DFT results

NiPd (space group R-3m)
functional: GGA-PBE
volume: 13.3 Å³ per atom

Nb2CP MAX phase
functional: LAK
volume: 14.0 Å³ per atom

silica (space group C2, no. 5)
functional: PBE+D3
volume: 17.0 Å³ per atom
measured: SiO2 (P3121): volume = 12.58 Å³/atom (diffraction)

ZrNbSiGe (space group Pmm2, no. 25)
functional: GGA-PBE
volume: 17.9 Å³ per atom

GaBP2 (space group P-3m1)
functional: GGA-PBEsol
volume: 14.2 Å³ per atom

orthorhombic perovskite barium titanate
functional: rigid-ion Morse (force field)
remark: doubtful
volume: 12.8 Å³ per atom
measured: volume = 12.87 Å³/atom (diffraction)

LiNbS3 (space group R3c, no. 161)
functional: r²SCAN
volume: 19.5 Å³ per atom

Sn5GeSi10 (space group P2, no. 3), (100) in-plane biaxial strain of +1%
functional: r²SCAN
volume: 24.7 Å³ per atom

alpha-lithium aluminate (space group R-3m, no. 166)
functional: SevenNet-l3i5 (machine-learned potential)
volume: 8.3 Å³ per atom
measured: LiAlO2 (P41212): volume = 10.52 Å³/atom (diffraction)

zinc-blende BP (space group F-43m)
functional: GFN1-xTB (tight binding)
volume: 12.0 Å³ per atom
measured: volume = 11.77 Å³/atom (diffraction)

Hf3Ge2 (space group P4/mbm)
functional: GGA-PBE
volume: 19.1 Å³ per atom

Co7PtPd6 (space group P4/mmm, no. 123)
functional: GGA-PBEsol
volume: 12.7 Å³ per atom